## UPtGa (space group P-62m)
DFT (LDA) results
average volume per atom: 18.3 A^3/atom

## WCo5Al4 (space group P4/mmm)
PET-OMat-S (machine-learned potential) results
average volume per atom: 11.9 A^3/atom

## La3Rh4Ga2 (space group C2/m)
DFT-r2SCAN results
average volume per atom: 21.1 A^3/atom

## tetragonal ZrO2 (space group P4/nbm)
DFT-HSE06 results
average volume per atom: 11.0 A^3/atom
experiment: ZrO2 (P21/c): volume = 11.88 Å³/atom (diffraction)

## rhombohedral Bi2C3N6 (space group R-3c)
MACE-MPA-0 (machine-learned potential) results
average volume per atom: 17.7 A^3/atom

## monoclinic Y3NiZn2 (space group P2/m)
DFT-PBEsol results
average volume per atom: 20.6 A^3/atom

## tetragonal MoFe3Si2 (space group P4/mmm)
GAM results
average volume per atom: 10.9 A^3/atom

## Cd3Hg2Se5 (space group Imm2)
Stillinger-Weber (force field) results
average volume per atom: 27.9 A^3/atom

## rhombohedral LiLuS2 (space group R-3m)
PET-MAD-S 1.6 (machine-learned potential) results
average volume per atom: 19.3 A^3/atom

## hexagonal V2FePt6 (space group P-62m)
SevenNet-0 (machine-learned potential) results
remark: not the ground state
average volume per atom: 14.6 A^3/atom

## triclinic Zr3TiTa6Si8 (space group P1)
DFT-PBEsol results
average volume per atom: 16.0 A^3/atom

## monoclinic NbW3Co3NiGe4 (space group Pm)
DFT-PBEsol results
average volume per atom: 13.3 A^3/atom

## tetragonal Zr5Mo (space group P4/mmm)
DFT-PBEsol results
average volume per atom: 20.9 A^3/atom

## triclinic InGaAlAsSb2 (space group P1)
PET-OMAD-S (machine-learned potential) results
average volume per atom: 28.5 A^3/atom

## tetragonal In2Al3As3Sb2 (space group I-4m2)
DFT-PBEsol results
average volume per atom: 27.4 A^3/atom

## monoclinic ZrMnIn3 (space group P2/m)
DFT-PBEsol results
remark: not the ground state
average volume per atom: 20.1 A^3/atom

## trigonal CdI2 (space group P-3m1)
HSE06+D3 results
average volume per atom: 37.2 A^3/atom
experiment: CdI2 (P3m1): volume = 35.47 Å³/atom (diffraction)

## orthorhombic InGaSeS (space group Ima2)
DFT-PBEsol results
average volume per atom: 23.4 A^3/atom

## tetragonal WRh2 (space group I4_1/amd)
r2SCAN+SOC results
average volume per atom: 14.3 A^3/atom

## BaIn3Bi (space group I4mm)
DFT-r2SCAN results
average volume per atom: 33.1 A^3/atom

## Ni2CuAl4 (space group Amm2)
PET-OMat-S (machine-learned potential) results
average volume per atom: 13.4 A^3/atom

## monoclinic MgSnSi2O6 (space group C2/c)
DFT-r2SCAN results
average volume per atom: 13.2 A^3/atom

## monoclinic Sc4IrCu2In (space group C2/m)
DFT-HSE06 results
average volume per atom: 18.5 A^3/atom

## monoclinic InGa3Al6As6Sb4 (space group C2)
DFT-PBEsol results
average volume per atom: 25.8 A^3/atom

## Al2Si2S3O3 (space group P1)
DFT (LDA) results
average volume per atom: 14.0 A^3/atom

## hexagonal Gd2Tl (space group P6_3/mmc)
PET-OMat-S (machine-learned potential) results
average volume per atom: 29.3 A^3/atom
experiment: volume = 28.34 Å³/atom (diffraction)

## hexagonal PtNi2Cu3 (space group P-6m2)
EAM (force field) results
average volume per atom: 11.9 A^3/atom

## tetragonal Rh3CuGa4 (space group I4/mmm)
DFT-r2SCAN results
average volume per atom: 13.6 A^3/atom

## monoclinic Hf2SnSe5Te (space group Cm)
rVV10 results
average volume per atom: 27.7 A^3/atom

## tetragonal Y5Sn3 (space group I4/mcm)
SevenNet-l3i5 (machine-learned potential) results
average volume per atom: 28.3 A^3/atom
experiment: Y5Sn3 (P63/mcm): volume = 28.03 Å³/atom (diffraction)

## cubic Sc6Al2N (space group Fm-3m)
DFT-HSE06 results
average volume per atom: 19.4 A^3/atom

## tetragonal Cs3KIn6 (space group I-4m2)
PET-OMat-S (machine-learned potential) results
average volume per atom: 42.8 A^3/atom